DFT results

Crystal	Symmetry	System	experiment	Method	Remark	Calculated energy band gap [eV]
Hf2Pt2S7Se	Cm	-	-	PBE0	-	2.05
LaYO₃	#156	in the LaScO₃ lattice	-	GW (G0W0 from PBEsol)	-	5.86
w-BN	P63mc	at 2 GPa	BN (hexagonal, P63/mmc) at ambient pressure: band gap = 6.0 eV (direct)	GW (G0W0 from PBE)	-	6.74
NiCuAl	#44	-	-	LDA (VWN)	-	0.00
NiCu	#12	[001], [010] shear strain component = +1.2%	-	DFT (PBE)	-	0.00
Ge₂SbScTe₅	#156	+2.4% (0001) biaxial strain	-	PBE0	-	1.17
PbS	Cmcm	-	PbS (Fm-3m): band gap = 0.41 eV (bulk)	HSEsol	-	1.55
WMoO₆	#103	-	-	HSE06@PBE	-	2.46
In₅NAs₄	#160	[0001], [11̄00] shear strain component = +2.25%	-	DFT (PBE)	-	0.00
PdGe	#62	in the NiGe lattice	-	DFT (PBEsol)	-	0.00
Sc₃InAlN₅	#8	+2.4% (100) biaxial strain	-	r²SCAN+rVV10	-	1.27
Ge2ZrTiO8	Pmm2	-	-	DFT (PBE)	-	1.99
Cd₂Zn₈S₈TeSe	#6	-1.5% uniaxial deformation along [100]	-	HSE06@PBE	-	1.63
Y2ScIn3N6	C2	+2.4% uniaxial strain along [001], other dimensions held	-	HSEsol	-	2.08
Co₂PdPtCu₄	#99	at 5 GPa	-	DFT (PBEsol)	-	0.00
LiInO2	I41/amd	-	optical gap = 4.0 eV (from a Tauc plot, at an unstated temperature, by diffuse reflectance, on a powder)	DFT (PBEsol)	-	1.91
WSeTe	P63mc	-	-	HSE03	-	1.13
Au₃AgIn	#156	+1% (0001) biaxial strain	-	LAK	-	0.00
Te₂MoO₉	#164	-	-	DFT (PBEsol)	-	0.32
MoS₂	-	ultrathin sheet	-	non-SCC DFTB+LJ (tight binding)	-	1.27
Li₈VO₆	#148	+2% (0001) biaxial strain	-	DFT (PBEsol)	-	0.00
zincblende ZnSe	-	+2% biaxial strain in (111), no Poisson relaxation	unstrained ZnSe (zincblende, F-43m): band gap = 2.67 eV	WC	-	0.96
TaPF	Cmmm	-	-	PW91	-	0.00
Ga₃AlO₆	#146	+2% biaxial strain in (0001), no Poisson relaxation	Al0.5Ga1.5O3 (alloy, monoclinic beta, C2/m): band gap = 5.15 eV (film, XPS energy loss onset)	HSE06@PBE	-	4.17
MnS₂	#205	-	-	RPBE	-	0.00
beta-InGaO₃	-	+1.5% (010) biaxial strain	unstrained InGaO3 (β-Ga2O3 type, C2/m): band gap = 3.3 eV (approximate)	HSE06@PBE	-	3.22
Na₅LiSe₆	#189	+1.6% uniaxial deformation along [001]	-	DFT-LDA	-	0.00
Cs₂AgSbBr₆ double perovskite	-	-	band gap = 1.64 eV (double perovskite, indirect)	HSE06@PBE	-	1.60
Cd₂Zn₂S₃Te	#47	in the Cd₂Sn₂S₃Te lattice	-	LAK	-	0.00
Cs₃Bi	#225	-	band gap = 0.55 eV (β)	r²SCAN+D4	-	0.79
FePtSb	#189	-	-	DFT-LDA	-	0.00
Sn₂OF₂	#12	-	-	GW (G0W0 from PBE)	doubtful: the k-points may have missed a band edge, or a crossing of bands	3.62